Simulation summary

At the GGA-PBEsol level, ordered Hf₀.₅Ti₀.₅MoSi₂ in Pmm2, No. 25 (at 3 GPa) shows an average volume per atom of 14.9 Å3/atom.
At the GGA-PBEsol level, Ba₂ScMoO₆ in Fm3̄m, No. 225 shows a 589 nm reflectivity of 12.47 %, a refractive index at 589 nm of 2.091, an extinction coefficient at 589 nm of 0.022 and a refractive index at 193 nm of 2.481.
According to GGA-PBEsol, BaHfSb2O8 in C2/m (+1.5% biaxial strain in the (001) plane) has an electron band mass of 0.45 m0.
At the HSE level, CoFe in Pnma, No. 62 shows a density of states N(E) averaged over approximately E_F ± 0.2 eV of 0.289 states/eV per atom, a spin polarization near E_F of -27.99 % and a largest atomic spin magnetic moment of 3.239 Bohr magnetons. Experimentally, CoFe (CuZn type, Pm-3m) has an ordered moment of 3 μB (for Fe, ordered state).
At the PBEsol+DMFT level, alpha-molybdenum diboride in P6/mmm, No. 191 shows a calculated E_g of 0.00 eV. As measured, it has a band gap of 0 eV (hexagonal, metallic, no gap).
At the revPBE0 level, Al₄B₃Sb₃As₄ in R3m, No. 160 shows a calculated E_g^dir of 0.489 eV.
At the HSE level, ordered MoTe₁.₂₅S₀.₇₅ in Cm, No. 8 (remark: doubtful: it includes the strain energy of another functional's geometry) shows an enthalpy of formation of -0.53 eV atom⁻¹.
According to r²SCAN, Ga₃Al₂N₄P in R3m, No. 160 (at 9 GPa) has a ΔV/V_0 of -4.979 %.
According to HSE, GeSe2 in Fdd2 (+1.2% biaxial strain in the (100) plane) has a calculated E_g^dir of 2.614 eV. Measurements on unstrained GeSe2 (P21/c) find a band gap of 2.5 eV (crystalline).
At the GFN1-xTB (tight binding) level, Ga₈P₂As₄BiSb in I4̄2m, No. 121 shows an average volume per atom of 25.7 Å3/atom.
At the GGA-PBEsol level, YGaCO in P63mc shows a calculated E_g^dir of 2.595 eV.
According to RPA@r2SCAN, NbRu₂Mg in Fm3̄m, No. 225 (remark: doubtful: it includes the strain energy of another functional's geometry) has an enthalpy of formation of -0.25 eV atom⁻¹.
At the GGA-PBEsol level, InGa₂Al₃N₆ in P3m1, No. 156 (-0.75% biaxial strain in the (0001) plane) shows a lowest optical phonon frequency at Γ (imaginary shown as negative) of 69.66 cm-1.
According to r²SCAN, LiCo2SbSe4 in I-42m (-0.5% biaxial strain in the (001) plane) has a cell parameter a of 5.435 Å, a cell length c of 12.00 Å, a density ρ of 5.271 g/cm^3, a mean distance to the closest neighbouring atom of 2.361 Å, a minimum distance from Sb to its nearest neighbors of 2.711 Å and a longest Sb bond length in the first coordination shell of 2.711 Å.
At the revTPSS level, 21R-silicon carbide (at 4 GPa) shows a direction-averaged hole mass m_h (harmonic mean) of 0.628 m0. Experiment gives SiC (α, hexagonal, P63mc) at ambient pressure a hole mass of 1 m_e.
According to GGA-PBEsol, U₂SbN₂ in P3̄m1, No. 164 has an enthalpy of formation of -1.11 eV atom⁻¹.
According to r²SCAN, Ti₃MoC₃N in R3m, No. 160 (-2.25% biaxial strain in the (10-10) plane) has an average volume per atom of 9.7 Å3/atom.
At the SevenNet-l3i5 (machine-learned potential) level, YTiAu₆ in Pmm2, No. 25 shows an enthalpy of formation of -0.52 eV atom⁻¹.
According to r²SCAN, MnCuZn₆ in P4/mmm, No. 123 (+3% biaxial strain in the (001) plane) has a net spin moment of 0.44 μB/atom.
According to TM, AgSn₂InTe₄ in Imma, No. 74 (Imma order with 62% unlike pairs) (remark: doubtful: it includes the strain energy of another functional's geometry) has an enthalpy of formation of -0.20 eV atom⁻¹.
At the SG4 level, Rh₄CuAl₃ in R3̄m, No. 166 (remark: doubtful: it includes the strain energy of another functional's geometry) shows an enthalpy of formation of -0.84 eV atom⁻¹.
At the r2SCAN+D3(BJ) level, TiW2S8 in P-3m1 shows an enthalpy of formation of -0.57 eV atom⁻¹.
According to BEEF-vdW, CuNiO₂ in C2/m, No. 12 (spins parallel) has a calculated E_g of 0.00 eV. In experiments on CuNiO2 (phase not stated), the band gap is 2.4 eV (sol-gel film, grain size 115 nm).
According to HSE, SrGe₂Br₆ in C2/m, No. 12 has a calculated E_g^dir of 3.470 eV, a direction-averaged hole mass m_h (harmonic mean) of 1.129 m0 and a median optical transition energy E_med of 6.293 eV.
According to PET-OMAD-S (machine-learned potential), Ca2AuCu4As3 in P-4m2 has a compression modulus of 86 GPa.
According to HSE, Al3VO7 in R3m has a calculated E_g^dir of 5.057 eV and a direction-averaged hole mass m_h (harmonic mean) of 1.939 m0.
According to GGA-PBEsol, Ag2CdZn3Ga2S8 in P1 (+3% uniaxial strain along [010], other dimensions held) has a direction-averaged hole mass m_h (harmonic mean) of 0.444 m0, a total energy per atom referenced to zero strain of 5.569 meV/atom and a uniaxial stress σ (positive in tension) of 3.046 GPa.
According to PBEsol+DMFT, ZrVS₂Se₂ in P6̄m2, No. 187 has a largest long-lived d-shell local moment in the paramagnetic state of 0.743 Bohr magnetons, a largest equal-time local magnetic moment of any d shell of 1.898 Bohr magnetons and a ratio of the quasiparticle effective mass to the band mass of 1.754.
According to revPBE0, KBrCl₆ in C2/m, No. 12 (+4.5% shear strain between [100] and [010]) (remark: doubtful: the step to a band edge, which was taken from another method's bands, may not hold here) has a calculated E_g of 4.10 eV.
According to CHGNet 0.3.0 (machine-learned potential), CaAg₂ in Imma, No. 74 (-1% biaxial strain in the (001) plane) has an average volume per atom of 23.5 Å3/atom. In experiments on unstrained CaAg2 (Imma), the volume is 23.05 Å³/atom (diffraction).
According to GGA-PBEsol, Cs₅CoSO₂ in P4/mmm, No. 123 has an average volume per atom of 34.0 Å3/atom.
According to r²SCAN, Ag2Te in Cmcm has a calculated E_g of 0.55 eV. As measured, Ag2Te (P21/c) has a band gap of 0.06 eV.